How well do first-principles methods describe C8H12S2 (Cmce)?

Volume. In the lab it is 9.79 Å³/atom (293 K, diffraction). Calculations give 9.02 Å³/atom with r2SCAN+rVV10.